Simulation summary

Within r2SCAN, WReO6 [Cmmm] is found to have a volume of 14.9 Å³ per atom. Within PBE+D3(BJ), SbI₄ [#74] is found to have a volume of 38.4 Å³ per atom. hexagonal zinc(II) sulfide (under uniaxial strain of +0.8% in the [112̄0] direction) was studied in PET-OMAD-S (machine-learned potential), where its volume equals 19.3 Å³ per atom. In experiments on unstrained ZnS (P63mc), the volume is 19.81 Å³/atom (diffraction). Hf2PdH2 [I4/mmm] was studied in PBE, where its volume equals 12.6 Å³ per atom. Within PET-OMAD-S (machine-learned potential), CaLaSn₆ [#123] (+2% equibiaxial strain in (110)) is found to have a volume of 26.8 Å³ per atom. Within PBE, Ca₂AgGe [#38] is found to have a volume of 26.4 Å³ per atom. Within PBE+D3(BJ), HfTiSe4 [C2/m] (-2.25% biaxial strain in the (001) plane) is found to have a volume of 21.7 Å³ per atom. MgRh₆P₄ [#187] was studied in PBEsol, where its volume equals 13.5 Å³ per atom. Experiment gives it a volume of 13.69 Å³/atom (diffraction).